Simulation summary

orthorhombic RbAuBi2 (space group Cmcm, #63)
functional: r2SCAN+rVV10
average volume per atom: 34.7 Å³ per atom

hexagonal GST-147
functional: r2SCAN+D4
average volume per atom: 31.9 Å³ per atom

BaSn2O3 (space group C2/c)
functional: DFT-r2SCAN
average volume per atom: 20.9 Å³ per atom

Ti8In4CN3 (space group P-3m1)
functional: DFT-r2SCAN
average volume per atom: 14.5 Å³ per atom

Ni2In-type Zr2Al
functional: DFT-r2SCAN
average volume per atom: 20.6 Å³ per atom

rhombohedral BiCd2SbO6 (space group R3, #146)
functional: r2SCANh
average volume per atom: 13.7 Å³ per atom

tetragonal MgHgZn2Se4 (space group I-4, #82)
functional: HSE06+D3
average volume per atom: 24.3 Å³ per atom

monoclinic CsAsTe2 (space group P21/c, #14)
functional: r2SCAN+rVV10
average volume per atom: 38.2 Å³ per atom

KCa26O27 (space group Fm-3m)
functional: DFT-r2SCAN
average volume per atom: 13.9 Å³ per atom

Hf2Zn3Al3 (space group Pmmm)
functional: DFT-r2SCAN
average volume per atom: 16.2 Å³ per atom

tetragonal tetrapalladium sulfide (space group P-421c, #114)
functional: DFT-r2SCAN
average volume per atom: 14.9 Å³ per atom

Sc2ThN3 (space group P-3m1)
functional: DFT-r2SCAN
average volume per atom: 13.3 Å³ per atom

tetragonal TaNbO4 (space group I41/a, #88)
functional: DFT-r2SCAN
average volume per atom: 11.8 Å³ per atom

tetragonal Ni2Al3 (space group I4/mmm, #139)
functional: DFT-r2SCAN
average volume per atom: 12.5 Å³ per atom

kesterite-type CZGSe
functional: HSE06+D3
average volume per atom: 21.1 Å³ per atom
lab value: Cu2ZnGeSe4 (I-42m): volume 21.73 Å³/atom (diffraction)

cubic Co7ZnSi16 (space group Fm-3m, #225)
functional: DFT-r2SCAN
average volume per atom: 12.8 Å³ per atom

orthorhombic YMoB4 (space group Pbam, #55)
functional: r2SCAN+rVV10
average volume per atom: 10.5 Å³ per atom
lab value: volume 10.51 Å³/atom (diffraction)

hexagonal SrIn2As2 (space group P63/mmc, #194)
functional: DFT-HSE06
average volume per atom: 28.5 Å³ per atom

rhombohedral KUBr6 (space group R-3, #148)
functional: r2SCAN+rVV10
average volume per atom: 33.9 Å³ per atom

SnGe26Te27 (space group Fm-3m)
functional: HSEsol
average volume per atom: 25.9 Å³ per atom

NbBS (space group R-3m)
functional: r2SCAN+rVV10
average volume per atom: 14.1 Å³ per atom

hexagonal Hf2Ta2Al3 (space group P6/mmm, #191)
functional: DFT-r2SCAN
average volume per atom: 17.7 Å³ per atom

monoclinic TlAuTe3 (space group P21/m, #11)
functional: r2SCAN+rVV10
average volume per atom: 31.8 Å³ per atom

Lu2CBi (space group P63/mmc)
functional: DFT-r2SCAN
average volume per atom: 20.9 Å³ per atom